{"compound": "Ag16Ca7CuSe16", "space_group": "Cm", "method": "HSEsol", "theoretical Eg [eV]": 0.00}
{"compound": "Ag2CaS4Si", "space_group": "I222", "method": "HSE", "theoretical Eg [eV]": 1.46}
{"compound": "Al2CS", "space_group": "R-3m", "method": "HSE", "theoretical Eg [eV]": 3.36}
{"compound": "CaAlSiO4F", "space_group": "C2/c", "method": "HSE", "theoretical Eg [eV]": 7.27}
{"compound": "Cs2O6S2", "space_group": "P63mc", "method": "HSE", "theoretical Eg [eV]": 6.95}
{"compound": "ordered Hf0.5Ti0.5N", "space_group": "P4/mmm", "method": "r²SCAN+rVV10", "theoretical Eg [eV]": 0.00}
{"compound": "C14Ta9Zr9", "space_group": "C2/m", "system": "spin polarization neglected", "method": "r²SCAN", "theoretical Eg [eV]": 0.00}
{"compound": "GaInO4Zn", "space_group": "Cm", "method": "HSE", "theoretical Eg [eV]": 3.00, "experiment": "GaInO4Zn (R-3m): band gap 3.27 eV (powder, optical gap)"}
{"compound": "La2Pb3", "space_group": "P-1", "method": "r²SCAN", "theoretical Eg [eV]": 0.00}
{"compound": "SrSiO3", "space_group": "P-1", "method": "HSE", "theoretical Eg [eV]": 6.26}
{"compound": "ZrN", "space_group": "P63/mmc", "method": "r²SCAN", "theoretical Eg [eV]": 0.00, "experiment": "ZrN (phase not stated): band gap 0 eV (metallic, no gap)"}
{"compound": "Pr7CrNb8O32", "space_group": "C2", "method": "r²SCAN", "remark": "4f levels left out", "theoretical Eg [eV]": 2.39}
{"compound": "Ag2GeHgSTe3", "space_group": "Cm", "method": "r²SCAN+rVV10", "theoretical Eg [eV]": 0.33}
{"compound": "ZnAlON", "space_group": "P3m1", "method": "HSE", "theoretical Eg [eV]": 3.83}
{"compound": "Bi2Se2Te", "space_group": "R3m", "method": "HSE", "theoretical Eg [eV]": 0.64, "experiment": "Bi2Se2Te (alloy, R-3m): band gap 0.25 eV (ARPES at 10-80 K)"}
{"compound": "AsBO7Zn3", "space_group": "Pna21", "method": "r²SCAN", "theoretical Eg [eV]": 3.10}